Simulation summary

[SOGGA11] cubic MgScPdSn (F-43m): volume per atom = 20.5 Å³/atom
[HSE06] AuRhS2 (R-3m): volume per atom = 18.9 Å³/atom
[r²SCAN] beta-Sn3N4: volume per atom = 16.6 Å³/atom
[HSE06] orthorhombic CdBiP (I212121): volume per atom = 27.7 Å³/atom
[BEEF-vdW] geikielite (MgTiO3), +3% (11-20) biaxial strain: volume per atom = 11.0 Å³/atom; vs experiment: unstrained MgTiO3 (R-3): volume = 10.25 Å³/atom (diffraction)
[HISS] rhombohedral Zn2TiGeO6 (R3): volume per atom = 9.6 Å³/atom
[r²SCAN] triclinic NaAuCdSiS2Se2 (P1): volume per atom = 24.5 Å³/atom
[GGA-PBEsol] rhombohedral RbK2LaBr6 (R3): volume per atom = 40.5 Å³/atom
[r²SCAN] monoclinic ScZrIr2 (C2/m): volume per atom = 17.2 Å³/atom
[r2SCAN+SOC] hexagonal ZrCu2Ge (P63/mmc): volume per atom = 15.1 Å³/atom
[MS2] tetragonal BaAuIn2Si (I4mm): volume per atom = 24.7 Å³/atom
[r2SCAN+D3(BJ)] 3R-WS2 (R3m), uniaxial strain ε = -1.2% along [1-100]: volume per atom = 17.8 Å³/atom; vs experiment: unstrained WS2 (R3m): volume = 17.74 Å³/atom (diffraction)
[LDA] hexagonal LaAgAs (P63/mmc): volume per atom = 22.4 Å³/atom
[SG4] tetragonal LuSi2TaO8 (I-4m2): volume per atom = 10.8 Å³/atom
[rev-vdW-DF2] trigonal B3N2P (P3m1): volume per atom = 7.8 Å³/atom
[SevenNet-l3i5 (machine-learned potential)] Hf5Cd (P4/mmm), -1% uniaxial strain along [100]: volume per atom = 22.3 Å³/atom
[vdW-DF2] cubic TiFeCoIn (F-43m): volume per atom = 14.8 Å³/atom
[HSE06] tetragonal MgInBr2Cl (P4/mmm), uniaxial strain ε = +1% along [110]: volume per atom = 28.3 Å³/atom
[HSE06] orthorhombic La2AgMg (Amm2): volume per atom = 29.9 Å³/atom
[MS0] CaZnOS (P63mc): volume per atom = 17.6 Å³/atom
[SevenNet-0 (machine-learned potential)] monoclinic Sc2CuPdAl2 (C2/m): volume per atom = 16.9 Å³/atom
[GGA-PBEsol] cubic CsBH4 (F-43m): volume per atom = 15.7 Å³/atom
[r2SCAN+rVV10] monoclinic Ge3O4 (P21/c): volume per atom = 12.7 Å³/atom
[MACE-MPA-0 (machine-learned potential)] orthorhombic HfTi2SiO8 (Cmm2), pressurized to 4.5 GPa: volume per atom = 10.2 Å³/atom
[LDA] cubic Ba4O3F (Pm-3m): volume per atom = 20.0 Å³/atom
[OFR2] rhombohedral Cs3Ag3Sb2 (R-3m): volume per atom = 36.0 Å³/atom
[HSE06] BaMn2Sn2 (I4/mmm): volume per atom = 27.4 Å³/atom
[GGA-PBEsol] MnCo (Pmma), at 8 GPa: volume per atom = 9.8 Å³/atom
[PET-MAD-S 1.6 (machine-learned potential)] orthorhombic Ag2TiSTe2 (Cmc21) (remark: doubtful: the cells may differ in a second way, such as a distortion that only some of them made, so their differences needn't come from the stated change): volume per atom = 24.2 Å³/atom
[MACE-MPA-0 (machine-learned potential)] hexagonal AlCo3Ge2 (P6/mmm): volume per atom = 13.8 Å³/atom
[GGA-PBEsol] orthorhombic BaIrRh (Imma): volume per atom = 19.6 Å³/atom
[vdW-DF-cx] Ta2NbIr (P4/mmm): volume per atom = 16.6 Å³/atom